Computed values

PBEsol predicts that tetragonal MoRu2Ti (P4/mmm) has a N(E) within ~0.2 eV of E_F of 0.753 states/eV per atom, an average Fermi velocity of 4.357 10⁵ m/s, a Voigt–Reuss–Hill shear modulus of 110.8 GPa, a Young's modulus (Voigt–Reuss–Hill average) of 292.1 GPa, an elastic stiffness coefficient c11 of 446.5 GPa and an elastic stiffness coefficient c12 of 147.7 GPa.
PBEsol predicts that Hg2Ga (P-62m) has a N(E) within ~0.2 eV of E_F of 0.361 states/eV per atom.
PBEsol predicts that rhombohedral Co3GePdSi3 (R3) has a N(E) within ~0.2 eV of E_F of 0.427 states/eV per atom.
optB86b-vdW predicts that MnPtGa (P63/mmc) (-0.8% biaxial strain in the (0001) plane) has a N(E) within ~0.2 eV of E_F of 0.609 states/eV per atom, a spin polarization ratio near the Fermi energy of -33.13 %, a largest atomic spin magnetic moment of 3.283 μ_B, an elastic strain energy of 2.341 meV per atom and an average in-plane stress (tensile positive) of -2.972 GPa.
PBEsol predicts that Nb2W3 (Fmmm) (-3% biaxial strain in the (001) plane) has a N(E) within ~0.2 eV of E_F of 0.490 states/eV per atom, an elastic strain energy of 42.49 meV per atom and an average in-plane stress (tensile positive) of -14.49 GPa.
LDA (VWN) predicts that tetragonal CuFGeP (P4/mmm) (at the lattice parameters of SnCuPF) has a N(E) within ~0.2 eV of E_F of 0.243 states/eV per atom and an average Fermi velocity of 9.177 10⁵ m/s.
LAK gives rhombohedral C3Pb2Si3Sn2 (R3m) a N(E) within ~0.2 eV of E_F of 0.266 states/eV per atom.
PBE predicts that C15 Ir2La ([110] axis strained uniaxially by -1.2%) has a N(E) within ~0.2 eV of E_F of 0.555 states/eV per atom, an elastic strain energy of 1.767 meV per atom and a uniaxial stress (tension positive) of -2.274 GPa.
PBEsol gives trigonal AuBiSe2 (P3m1) (under an applied pressure of 2 GPa) a N(E) within ~0.2 eV of E_F of 0.282 states/eV per atom.
LDA predicts that rock-salt TiN (Fm-3m) (+3% uniaxial strain along [001], other dimensions held) has a N(E) within ~0.2 eV of E_F of 0.408 states/eV per atom, an average Fermi velocity of 7.216 10⁵ m/s, an elastic strain energy of 16.58 meV per atom and a uniaxial stress (tension positive) of 17.92 GPa.
PBE predicts that trigonal HfN3TiZr (P3m1) has a N(E) within ~0.2 eV of E_F of 0.341 states/eV per atom.
PBE+D3(BJ) predicts that hexagonal O4RuW (P-6m2) has a N(E) within ~0.2 eV of E_F of 0.625 states/eV per atom, a spin polarization ratio near the Fermi energy of 26.86 % and a largest atomic spin magnetic moment of 0.432 μ_B.
PBE gives tetragonal Cd2SSe (P4/mmm) (remark: doubtful) a N(E) within ~0.2 eV of E_F of 0.096 states/eV per atom.
PBEsol predicts that cubic AlSbV6 (Pm-3) has a N(E) within ~0.2 eV of E_F of 1.517 states/eV per atom.
r²SCAN gives tetragonal Co2NbPt (P4/mmm) ([110] axis strained uniaxially by +2%) a N(E) within ~0.2 eV of E_F of 0.328 states/eV per atom, an average Fermi velocity of 3.701 10⁵ m/s, a spin polarization ratio near the Fermi energy of -47.56 % and a largest atomic spin magnetic moment of 0.759 μ_B.
LDA predicts that SnGeSe4 (P-3m1) (remark: doubtful) has a N(E) within ~0.2 eV of E_F of 0.307 states/eV per atom.
revPBE predicts that monoclinic NiSi4Ti3 (Pm) has a N(E) within ~0.2 eV of E_F of 0.480 states/eV per atom.
PBE gives VWN2 (P-6m2) a N(E) within ~0.2 eV of E_F of 0.498 states/eV per atom and an average Fermi velocity of 4.271 10⁵ m/s.
PBE predicts that face-centered cubic cobalt has a N(E) within ~0.2 eV of E_F of 1.179 states/eV per atom, an average Fermi velocity of 3.720 10⁵ m/s, a spin polarization ratio near the Fermi energy of -73.59 %, a Voigt–Reuss–Hill shear modulus of 102.5 GPa, a Young's modulus (Voigt–Reuss–Hill average) of 265.2 GPa and an elastic stiffness coefficient c11 of 293.9 GPa. As measured, it has a Young's modulus of 199.7 GPa (β (fcc), 298 K) and a C11 of 225 GPa (298 K). As measured, Co (P63/mmc) has a shear modulus of 74.82 GPa (polycrystal, 298 K).
rev-vdW-DF2 gives hexagonal GaP (gallium phosphide) (P63/mmc) (under an applied pressure of 1.5 GPa) a N(E) within ~0.2 eV of E_F of 0.126 states/eV per atom, a Voigt–Reuss–Hill shear modulus of 15.22 GPa, a Young's modulus (Voigt–Reuss–Hill average) of 41.32 GPa, an elastic stiffness coefficient c11 of 176.9 GPa, an elastic stiffness coefficient c12 of 123.2 GPa and an elastic stiffness coefficient c13 of 7.47 GPa. In the lab, GaP (zincblende, F-43m) at ambient pressure shows a shear modulus of 58 GPa (isotropic polycrystal average) and a Young's modulus of 142.9 GPa (isotropic polycrystal average).
LAK gives monoclinic Fe2Ni2PdPt (P2/m) a N(E) within ~0.2 eV of E_F of 0.686 states/eV per atom, a spin polarization ratio near the Fermi energy of -57.27 % and a largest atomic spin magnetic moment of 3.222 μ_B.
PBEsol gives cubic La3Mg (Pm-3m) (remark: doubtful) a N(E) within ~0.2 eV of E_F of 1.284 states/eV per atom and an average Fermi velocity of 3.326 10⁵ m/s.
r²SCAN gives tetragonal BiO6Pb2Ta (P4/mmm) a N(E) within ~0.2 eV of E_F of 0.153 states/eV per atom.
PBEsol predicts that FeB-type NiY has a N(E) within ~0.2 eV of E_F of 0.759 states/eV per atom.